First-principles data

crystal; symmetry; system; method; result; experimental value
Cr2 Ta5 V1; #139; +3% biaxial strain in the (110) plane; HSE06 hybrid DFT; volume 16 Å³ per atom; -
Ca1 Cl6 Li2 Pb1; #146; -3% uniaxial strain along [0001]; HSE06 hybrid DFT; "lattice constant a 6.855 Å; lattice constant c 17.78 Å; density 3.263 g/cm³; mean distance to the nearest neighbour 2.571 Å; shortest distance from Cl to its first shell of neighbours 2.475 Å; longest distance from Cl to its first shell of neighbours 2.898 Å"; -
Cu2 Fe3 Ho1; #191; -; PBEsol+SOC; "density of states within about 0.2 eV of the Fermi level 1.747 states/eV per atom; largest spin moment on one atom 3.413 μB; largest orbital moment on one atom, in size 3.989 μB"; -
Ag1 Al3 Ti1; #156; at 20 GPa; r2SCAN meta-GGA; density of states within about 0.2 eV of the Fermi level 0.517 states/eV per atom; -
Fe3 Hf4 Pt1; #123; -; MACE-MPA-0 (machine-learned potential); volume 16 Å³ per atom; -
S1 Te1; #1; -; DFT (PBEsol); elastic Debye temperature 199.9 K; -
germanium phosphide; #166; -; r2SCAN+D3(BJ); calculated band gap 0.0 eV; GeP (C2/m): band gap 0.9 eV
Hf1 Pt1 S1 Se3; #8; -; DFT-LDA; volume 21 Å³ per atom; -
Zn3Hg2SeTe4; R3m; -; HSE06 hybrid DFT; volume 30 Å³ per atom; -
SrAu2; P6/mmm; -; DFT (PBEsol); "density of states within about 0.2 eV of the Fermi level 0.314 states/eV per atom; mean Fermi velocity 7.984 10⁵ m/s; shear modulus (Hill average) 19.06 GPa; Young's modulus (Hill average) 51.67 GPa; elastic constant C11 120.4 GPa; elastic constant C12 92.84 GPa"; -
Al1 Mg1 Sc1 Te4; #82; -1% uniaxial strain along [110]; GLLB-SC; mean electron effective mass 0.56 electron masses; -
Al2 Ir3 Ta1; #123; -; SCAN; density of states within about 0.2 eV of the Fermi level 0.260 states/eV per atom; -